Simulation summary

tin diselenide (SnSe₂) in No. 72, +1.5% uniaxial strain along [100]
functional: r2SCAN+D3(BJ)
lattice constant a: 6.465 Å
b-axis lattice constant: 9.200 Å
lattice parameter c: 6.657 Å
ρ_calc: 4.641 g/cm3
mean distance to the closest neighbouring atom: 2.553 Å
min. Se–1NN distance: 2.553 Å
experiment: unstrained SnSe2 (trigonal, P-3m1): density 6.01 g/cm³

L12 Pt3Mn in Pm-3m, spins alternating (001) planes
functional: PBE
lattice constant a: 3.927 Å
ρ_calc: 17.55 g/cm3
mean distance to the closest neighbouring atom: 2.771 Å
experiment: Pt3Mn (Pm-3m): a = 3.897 Å (diffraction)

CuZnSe₂ in No. 160
functional: r2SCAN
lattice constant a: 3.915 Å
lattice parameter c: 19.38 Å
ρ_calc: 5.557 g/cm3
mean distance to the closest neighbouring atom: 2.397 Å
min. Cu–1NN distance: 2.376 Å
longest Cu bond length in the first coordination shell: 2.410 Å

PtNi₇Si₈ in No. 8
functional: PBE
lattice constant a: 11.39 Å
b-axis lattice constant: 6.745 Å
lattice parameter c: 5.264 Å
ρ_calc: 6.819 g/cm3
mean distance to the closest neighbouring atom: 2.304 Å
interaxial angle β in the conventional cell: 90.12 deg

ZrNb₃N₄ in No. 166
functional: PBE
lattice constant a: 3.161 Å
lattice parameter c: 30.77 Å
ρ_calc: 7.968 g/cm3
mean distance to the closest neighbouring atom: 2.221 Å
min. Nb–1NN distance: 2.206 Å
longest Nb bond length in the first coordination shell: 2.228 Å

Pd₆AlBBi in No. 174, -1.2% uniaxial strain along [0001]
functional: r2SCAN
lattice constant a: 7.098 Å
lattice parameter c: 3.094 Å
ρ_calc: 10.89 g/cm3
mean distance to the closest neighbouring atom: 2.412 Å
min. Pd–1NN distance: 2.231 Å
longest Pd bond length in the first coordination shell: 2.493 Å

As₃Ga₃N₄Sb₂ in No. 156, at 2 GPa
functional: r2SCAN+rVV10
lattice constant a: 3.125 Å
lattice parameter c: 23.34 Å
ρ_calc: 6.169 g/cm3
mean distance to the closest neighbouring atom: 2.157 Å
longest Sb bond length in the first coordination shell: 3.317 Å
volume change: -3.977 %

MnP-type nickel monosilicide in No. 62
functional: PBE
lattice constant a: 5.198 Å
b-axis lattice constant: 3.338 Å
lattice parameter c: 5.637 Å
ρ_calc: 5.893 g/cm3
mean distance to the closest neighbouring atom: 2.288 Å
min. Si–1NN distance: 2.288 Å
experiment: a = 5.18, b = 3.34, c = 5.62 Å (diffraction, on the paper's own axes), density 5.86 g/cm³ (B31 (MnP type))

CaCd₂P₂ in No. 164, -1.6% uniaxial strain along [11-20]
functional: PBEsol
lattice constant a: 4.250 Å
lattice parameter c: 6.959 Å
ρ_calc: 5.039 g/cm3
mean distance to the closest neighbouring atom: 2.657 Å
min. Cd–1NN distance: 2.587 Å
longest Cd bond length in the first coordination shell: 3.104 Å
experiment: unstrained CaCd2P2 (CaAl2Si2 type, P-3m1): a = 4.277, c = 7.031 Å (X-ray diffraction), density 4.87 g/cm³ (X-ray density, X-ray diffraction)

GeSSe in No. 1
functional: PBEsol
lattice constant a: 6.110 Å
b-axis lattice constant: 6.200 Å
lattice parameter c: 8.073 Å
ρ_calc: 4.029 g/cm3
mean distance to the closest neighbouring atom: 2.285 Å
experiment: GeSSe (α): density 4 g/cm³

Pt₃Cd₃Ga₂ in No. 25, -0.8% uniaxial strain along [001]
functional: PBE
lattice constant a: 4.179 Å
b-axis lattice constant: 7.331 Å
ρ_calc: 11.93 g/cm3
mean distance to the closest neighbouring atom: 2.624 Å
min. Ga–1NN distance: 2.432 Å
longest Ga bond length in the first coordination shell: 2.919 Å

GeBiTe2 in R-3m
functional: PBEsol
lattice constant a: 4.115 Å
lattice parameter c: 23.24 Å
ρ_calc: 7.848 g/cm3
mean distance to the closest neighbouring atom: 3.005 Å